DFT results

Crystal; Symmetry; System; Functional; Remark; Result; experiment
Ga3Co2NaO8; Pmna, orthorhombic; -; PBE+U; -; maximum site-projected spin moment 3.070 Bohr magnetons; -
1T-NbSe2; P-3m1; -; PBE+D3(BJ); -; mean atomic volume 20.7 Å³ per atom; NbSe2 (P-6m2): volume 22.24 Å³/atom (diffraction)
NbVO4; Cmmm, orthorhombic; +3% (001) biaxial strain; LAK; -; "average DOS within approximately ±0.2 eV of the Fermi level 0.291 states/eV per atom; spin polarization ratio near the Fermi energy 95.85 %; maximum site-projected spin moment 1.803 Bohr magnetons"; -
CoNiCu; I4mm; -1% uniaxial strain along [110]; DFT (PBEsol); -; net magnetic moment μ 0.73 Bohr magnetons per atom; -
wurtzite InN; P63mc; -; DFT-LDA; -; "theoretical density 7.080 g/cm3; mean nearest-neighbour distance 2.139 Å; unit-cell parameter a 3.508 Å; unit-cell parameter c 5.670 Å; average N-site bond length (4 nearest neighbors) 2.141 Å"; density 6.88 g/cm³ (hexagonal, 298 K), a = 3.545, c = 5.703 Å (wurtzite)
WTa2N3; R32, rhombohedral; -; DFT-LDA; -; "elastic stiffness constant C33 840.7 GPa; elastic stiffness constant C44 201.3 GPa; ν (Hill average) 0.257; longitudinal wave speed c_L in a polycrystal 6.643 km/s; v_t (polycrystal) 3.798 km/s; θ_D from the mean sound velocity 578.7 K"; -
tritungsten carbide; Pnma, orthorhombic; -0.8% (010) biaxial strain; DFT (PBEsol); -; "average DOS within approximately ±0.4 eV of the Fermi level 0.434 states/eV per atom; energy relative to the unstrained structure 3.310 meV per atom; ⟨σ_∥⟩ (tension positive) -5.052 GPa"; -
MoZrN2; P-3m1, trigonal; -; r2SCAN+rVV10; doubtful; average v_F 3.326 10⁵ m/s; -
germanium monotelluride; F-43m, cubic; -; r2SCAN meta-GGA; -; mean atomic volume 37.7 Å³ per atom; GeTe (Fm-3m): volume 27.27 Å³/atom (diffraction)
ZnCs3Cl5; I4/mcm, tetragonal; +3% axial strain along [110] at fixed cross-section; DFT (PBE); -; effective mass of electrons 0.43 m_e; -
ordered InAs0.5Sb0.5; R-3m, rhombohedral; -1% (10-10) biaxial strain; PET-OMAD-S (machine-learned potential); -; mean atomic volume 24.8 Å³ per atom; -
Mo5HfCN5; P3m1, trigonal; -4.5% (11-20) biaxial strain; revTPSS; -; average DOS within approximately ±0.4 eV of the Fermi level 0.400 states/eV per atom; -
PbLi; Pmmn, orthorhombic; -; PBE+D3(BJ); -; calculated bandgap energy 0.00 eV; -
In3P2As; P3m1; -; PBEsol+D3(BJ)-ATM; -; softest optical mode frequency at q = 0 (negative if unstable) 40.03 1/cm; -
LaLuF6; P2/m; -; DFT (PBE); -; "Voigt–Reuss–Hill shear modulus 29.40 GPa; E_VRH 77.00 GPa; ν (Hill average) 0.310; longitudinal wave speed c_L in a polycrystal 4.439 km/s; v_t (polycrystal) 2.331 km/s"; -
AlY5N6; P-6m2, hexagonal; -; DFT (PBEsol); -; calculated bandgap energy 0.78 eV; -
zinc-blende indium(III) arsenide; F-43m, cubic; under uniaxial strain of +1.5% in the [111] direction; r2SCAN+D4; without LO-TO splitting; highest Γ-point phonon frequency 211 1/cm; unstrained InAs (F-43m): highest zone-centre phonon 215 cm⁻¹ (polycrystal, far-infrared reflectivity)
ReW3S2Se6; P3m1, trigonal; -; GFN1-xTB (tight binding); doubtful: it relaxed to a cell whose proportions differ from the given one's by over 8%; softest optical mode frequency at q = 0 (negative if unstable) 13.49 1/cm; -
scandium tantalate; P21/c, monoclinic; -2.4% (001) biaxial strain; LAK; -; calculated smallest valence-to-conduction band gap at the same k-point 4.550 eV; -
PtNiSe2; P-3m1, trigonal; -; DFT (PBE); -; calculated bandgap energy 0.00 eV; -
Ge5C7; P3m1, trigonal; P = 1 GPa; rVV10; -; average DOS within approximately ±0.4 eV of the Fermi level 0.147 states/eV per atom; -
α-GeSe; Pnma; -0.75% uniaxial strain along [001]; r2SCAN+rVV10; -; "longest Se–X distance (X = first-shell neighbor) 2.564 Å; average lateral strain 0.190 %"; -
CrAg6O5; Cmcm, orthorhombic; -; PBE+U; -; "unit-cell parameter a 11.09 Å; unit cell dimension b 5.599 Å; unit-cell parameter c 10.69 Å"; -
Cd3PSb; Pmm2; -1% biaxial strain in the (001) plane; DFT (PBEsol); -; "unit-cell parameter a 4.250 Å; unit cell dimension b 4.502 Å; unit-cell parameter c 6.782 Å; theoretical density 6.270 g/cm3; mean nearest-neighbour distance 2.701 Å; shortest Cd–X distance (X in the first shell) 2.635 Å"; -